Mo3Ti3C2N4 (P-3m1); PET-OMat-S (machine-learned potential); volume 10 Å³/atom
Hg2Zn4Se3Te3 (P3m1); Stillinger-Weber (force field); volume 27 Å³/atom
Ge4SeTe3 (C2/m), under 2 GPa; DFT-r2SCAN; volume 25 Å³/atom
VLuO3 (Pm-3m); PET-OMat-S (machine-learned potential); volume 12 Å³/atom
AlBN2 (Amm2), under 4 GPa; rev-vdW-DF2; volume 10 Å³/atom
rhombohedral InSe; DFT (LDA); volume 28 Å³/atom
NiVGe2Si2 (F222); SevenNet-0 (machine-learned potential); volume 14 Å³/atom
BaCaHf2O6 (Imm2); MACE-MPA-0 (machine-learned potential); volume 14 Å³/atom
Zn5CdO6 (P3m1), +1% (0001) biaxial strain; MACE-MPA-0 (machine-learned potential); volume 13 Å³/atom
TaScO4 (P-4m2), under 5 GPa; PET-OMat-S (machine-learned potential); volume 11 Å³/atom
NbAsO5 (Cc); SevenNet-l3i5 (machine-learned potential); volume 13 Å³/atom
Tl2Pb2CuO6 (I4/mmm), at 2.5 GPa; DFT-r2SCAN; volume 15 Å³/atom
NbSiC2 (P63mc); DFT-PBEsol; volume 12 Å³/atom
MnS (P63/mmc); DFT-PBE; volume 16 Å³/atom; vs experiment: MnS (F-43m): volume 21.95 Å³/atom (diffraction)
ZnCdSSe (P3m1), under 4 GPa; Stillinger-Weber (force field); volume 22 Å³/atom
Mn2LuSi2 (I4/mmm); MACE-MPA-0 (machine-learned potential); volume 15 Å³/atom